crystal & space group & system & functional & computed E$_{gap}$ [eV] & measured \\
\hline
SrBaTi2O6 & Amm2 & - & DFT-HSE06 & 3.57 & SrBaTi2O6 (alloy, Pm-3m): band gap = 3.46 eV (film, optical absorption edge) \\
tetragonal rutile SnO$_{2}$ & - & - & GW (G0W0 from PBE) & 1.91 & optical gap = 3.63 eV (powder, diffuse reflectance) \\
HgZn3S4 & Pm & at 4.5 GPa & DFT-PBEsol & 1.23 & - \\
Sn$_{3}$N$_{4}$ & P31c, trigonal & - & DFT-r2SCAN & 0.70 & Sn3N4 (γ, spinel, Fd-3m): band gap = 1.55 eV \\
Sc$_{3}$LaO$_{6}$ & R3, rhombohedral & on the lattice of Sc3InO6 & RPBE & 4.24 & - \\
ZnSe & P6$_{2}$22, hexagonal & - & DFT-HSE06 & 1.76 & ZnSe (cubic, F-43m): band gap = 2.6 eV \\
CoNiCu & Cm, monoclinic & -3% uniaxial strain along [010], other dimensions held & DFT-PBEsol & 0.00 & - \\
Sr$_{4}$ScNbO$_{8}$ & C2/m, monoclinic & +0.5% uniaxial strain along [010] & DFT-PBE & 2.40 & - \\